Q: What does HISS give for a (100)-oriented surface of Pt-Ni-Al compound PtNi$_3$Al$_4$ (I4/mmm) (thickness t = 6.2 Å)?
A: The theoretical energy gap is 0.00 eV.

Q: What does PBEsol+D3(BJ) give for BiSb$_7$S$_{12}$ (Pm)?
A: The theoretical energy gap is 1.17 eV.

Task: estimate the hybrid DFT (HSE06) result for the Pd-Cu-Ga compound Pd$_3$CuGa$_2$ (P4/mmm).
Answer: theoretical energy gap 0.00 eV

Task: estimate the evGW0@r2SCAN result for In3Ga3P2Sb2As2 (C2).
Answer: theoretical energy gap 0.72 eV

Task: estimate the DFT-LDA result for a (0001)-oriented surface of copper selenide CuSe$_2$ (P6$_3$/mmc) (thickness t = 9.7 Å).
Answer: theoretical energy gap 0.00 eV
As measured, bulk CuSe2 (Pa-3) has a band gap of 0 eV (a metal, no gap).

Task: estimate the hybrid DFT (HSE06) result for the (100) surface of LaPdAgSn2 (P4/nmm) (9.1 Å film).
Answer: theoretical energy gap 0.00 eV

Q: What does r2SCAN+D3(BJ)-ATM give for a (010)-oriented surface of silver selenide Ag$_2$Se (Pnma) (thickness t = 9.6 Å)?
A: The theoretical energy gap is 1.15 eV.
Experimentally, bulk Ag2Se (P212121) has a band gap of 0.07 eV (approximate).

Task: estimate the SOGGA result for a (110) surface slab of rubidium manganese copper telluride Rb$_2$MnCu$_2$Te$_4$ (roughly 8 angstroms thick, using the ordered phase's crystallographic axes, outermost tellurium atoms replaced by selenium).
Answer: theoretical energy gap 0.00 eV

Q: What does HISS give for a (10-11)-oriented surface of Ta-Mo compound Ta$_6$Mo (R-3) (thickness t = 8.2 Å)?
A: The theoretical energy gap is 0.00 eV.

Q: What does DFT (PBEsol) give for the Mg-Zr-In compound MgZr$_2$In (P4/mmm)?
A: The theoretical energy gap is 0.00 eV.

Task: estimate the hybrid DFT (HSE06) result for a (110)-oriented surface of Pd-Au-Sn compound PdAu$_2$Sn$_4$ (C2/m) (thickness t = 7.8 Å).
Answer: theoretical energy gap 0.00 eV

Task: estimate the DFT (PBEsol) result for the (010) surface of Cu2CdGeS3Te (Cm) (4.0 Å film).
Answer: theoretical energy gap 1.31 eV

Task: estimate the DFT (PBEsol) result for Al$_5$P$_3$As$_2$(100) surface (C2) (thickness t = 17.6 Å).
Answer: theoretical energy gap 0.43 eV

Q: What does hybrid DFT (HSE06) give for the (001) surface of SrGa2Al (Pnma) (17.2 Å film)?
A: The theoretical energy gap is 0.00 eV.

Q: What does hybrid DFT (HSE06) give for Ga$_2$AlP$_2$Sb(100) surface (Imm2) (thickness t = 8.0 Å)?
A: The theoretical energy gap is 1.76 eV.

Task: estimate the HSE03 result for Ge$_2$BiSb$_3$Se$_8$ (Pm).
Answer: theoretical energy gap 0.34 eV

Task: estimate the DFT (r2SCAN) result for the Ta-Nb-Pt compound Ta$_2$Nb$_2$Pt$_5$ (Immm).
Answer: theoretical energy gap 0.00 eV

Q: What does HISS give for a (100)-oriented surface of yttrium indium telluride Y$_5$InTe$_4$ (I4/m) (thickness t = 9.6 Å)?
A: The theoretical energy gap is 0.00 eV.

Task: estimate the HISS result for YZnAsO(11-20) surface (R-3m) (thickness t = 5.9 Å).
Answer: theoretical energy gap 1.99 eV
As measured, bulk YZnAsO (P4/nmm) has a band gap of 1.9 eV (optical).

Q: What does rMS-RPBEl give for a (10-10)-oriented surface of Ca-Pd-In-Sn compound Ca$_2$Pd$_4$InSn (P-3m1) (thickness t = 11.8 Å)?
A: The theoretical energy gap is 0.00 eV.

Q: What does HSEsol give for PbFI (P4/nmm)?
A: The theoretical energy gap is 2.47 eV.

Q: What does DFT-LDA give for rocksalt CrN(001) surface (Fm-3m) (thickness t = 4.1 Å) (remark: not the ground state)?
A: The theoretical energy gap is 0.00 eV.

Q: What does HSE12 give for Ag$_2$HgGeS$_2$Te$_2$(110) surface (Fmm2) (thickness t = 9.0 Å) (remark: doubtful: the cells may differ in a second way, such as a distortion that only some of them made, so their differences needn't come from the stated change)?
A: The theoretical energy gap is 1.98 eV.

Task: estimate the hybrid DFT (HSE06) result for the mercury zinc cadmium telluride Hg$_6$ZnCdTe$_8$ (P1).
Answer: theoretical energy gap 0.30 eV